First-principles data

When a neutral Te vacancy defect in RhTe6Cl3 in No. 167 (simulation box of 40 atoms) is calculated with r2SCAN+rVV10, the computed maximum gap around the Fermi energy is 1.124 eV and the computed HOMO-LUMO gap is 1.124 eV. We ran r²SCAN on a MgScS2(11-20) slab in No. 166 (3.6-Å-thick slab) and found that its electronic DOS in a window of about ±0.2 eV centered on the Fermi energy is 0.842 states/eV per atom. We ran HSE on a Re dopant on a Sn site in zeta′-Au5Sn (1-in-4 replacement) (remark: doubtful) and found that its substitution energy E_sub is 3.4 eV. When a neutral Si-on-C antisite (next to 1 C) in SiC in Amm2 (48-atom cell) is calculated with HSE, the computed maximum gap around the Fermi energy is 1.076 eV and the computed HOMO-LUMO gap is 1.076 eV. Measurements on undoped SiC (4H polytype, P63mc) find a band gap of 3.26 eV. When an AgBi3O4Br2(110) slab in No. 38 (5.9-Å-thick slab) is calculated with GGA-PBEsol, the EA is 3.1 eV. When ScZrRh2 in No. 225 is calculated with GGA-PBEsol, the bulk modulus B0 is 167 GPa. When an Au dopant on a Mg site in geikielite (magnesium titanium trioxide) in No. 148 (1-in-8 replacement) is calculated with TASK, the net spin magnetic moment per cell is 1 μ_B and the maximum local spin moment is 0.526 μ_B. When Cd substituting for Ga (site 2 of 5) in Y2PdGa7 in P-4m2 (1 in 28) is calculated with r²SCAN, the electronic DOS in a window of about ±0.4 eV centered on the Fermi energy is 0.274 states/eV per atom. We ran GGA-PBEsol on a neutral Ca vacancy defect (14-fold site) in Ca5InSi2 in No. 69 (simulation box of 32 atoms) and found that its electronic DOS in a window of about ±0.4 eV centered on the Fermi energy is 0.714 states/eV per atom. When a Sc2IrPt(110) slab in No. 123 (9.1-Å-thick slab) is calculated with WC (remark: doubtful), the electronic DOS in a window of about ±0.2 eV centered on the Fermi energy is 0.613 states/eV per atom. When a Sc5S2(100) slab in No. 15 (14.5-Å-thick slab) is calculated with GGA-PBEsol, the computed E_gap is 0.0 eV. When Mn5Fe in P-6m2 is calculated with MEAM (force field), the S-wave velocity of the polycrystalline material is 1.763 km/s and the θD from elastic constants is 256.9 K. We ran WC on KF in Pm-3m and found that its E_f is -2.8 eV/atom. In the lab, KF (Fm-3m) shows a formation enthalpy of -136.46 kcal/mol, or -2.9587 eV/atom (298 K). We ran r²SCAN on a TaCrGaC(11-20) slab in No. 164 (7.5-Å-thick slab) (remark: doubtful: differences from other cells or methods may come from unequal k-meshes, smearings or other settings) and found that its spin polarisation in the vicinity of the Fermi level is 20.44 % and its maximum local spin moment is 2.645 μ_B. When a nanosheet of HfPt2S3Se3 is calculated with TM (remark: doubtful), the ionisation energy is 5.6 eV. We ran GGA-PBEsol on Mn6FeCo3Ge6 in P312 and found that its net magnetic moment μ is 1.2 μB per atom. We ran vdW-DF-cx on a Te dopant on a Bi site in Cs2Sr2AsBi in No. 99 (1-in-4 replacement) (remark: doubtful: it includes the strain energy of another functional's geometry) and found that its substitution energy E_sub is -0.6 eV. We ran HSE on an Al2Ge2O7(010) slab in No. 14 (4.8-Å-thick slab) (remark: doubtful: it includes the strain energy of another functional's geometry) and found that its surface energy γ is 0.6 J/m². When RbAgBr3 in I4/m is calculated with DFT-LDA, the electronic DOS in a window of about ±0.4 eV centered on the Fermi energy is 0.259 states/eV per atom. When a neutral Zn vacancy defect (site 3 of 3) in Zn6S2Se3Te in No. 115 (24-atom supercell, referenced to the pure elements) is calculated with WC (remark: doubtful: it includes the strain energy of another functional's geometry), the ΔEf is 3.5 eV. We ran PET-MAD-S 1.6 (machine-learned potential) on Lu2AlGaC2 in Pm and found that its cell volume per atom is 15 Å³/atom. When a SrAs(11-20) slab in No. 187 (14.4-Å-thick slab) is calculated with r²SCAN, the ionisation energy is 2.5 eV. When the (010) surface of Ca2CoTeO6 in P21/c (5.6 Å film) is calculated with r²SCAN, the net magnetic moment μ is 0.3 μB per atom. When a Mg dopant on a Hf site in hafnium triselenide in No. 11 (with 12.5% magnesium) is calculated with HSE, the computed maximum gap around the Fermi energy is 0.600 eV and the computed HOMO-LUMO gap is 0.000 eV. In the lab, undoped HfSe3 (ZrSe3 type, P21/m) shows an optical gap of 1.02 eV (diffuse reflectance spectroscopy). When an AuGaTe3(010) slab in No. 2 (19.2-Å-thick slab) is calculated with r²SCAN (remark: doubtful: it includes the strain energy of another functional's geometry), the surface energy γ is 0.2 J/m². When a slab model of the (001) surface of Ni4ZnO5 (approximately 7 Å thick, {110} in cubic notation, with cobalt replacing the outermost nickel) is calculated with TM (remark: doubtful), the WF is 3.9 eV. We ran HSE on a neutral Pt vacancy defect (next to 2 Mg, 8 Pt and 2 Sn) in MgPt6Sn in No. 123 (simulation box of 32 atoms) and found that its electronic DOS in a window of about ±0.4 eV centered on the Fermi energy is 0.461 states/eV per atom. When a neutral Hf vacancy in V2HfTa2C5 in R3m (40-atom cell, from the pure elements) is calculated with GGA-PBEsol, the ΔEf is 6.3 eV. When LuScH2O2Se2 in No. 6 is calculated with BEEF-vdW, the computed E_gap is 1.6 eV. We ran HSE on Ba4Ca5Se3Te6 in No. 5 and found that its average distance d_avg from Ca to the 6 nearest atoms is 3.207 angstrom and its average distance d_avg from Ba to the 6 nearest atoms is 3.375 angstrom. When Ir substituting for Pt (site 2 of 4) in Pt9Sn2Sb in P4/mmm (1 in 18) is calculated with HSE, the electronic DOS in a window of about ±0.4 eV centered on the Fermi energy is 0.270 states/eV per atom. We ran DFT-LDA on a CaPb4S5(100) slab in No. 71 (8.3-Å-thick slab) (remark: doubtful: it includes the strain energy of another functional's geometry) and found that its surface energy γ is 0.6 J/m².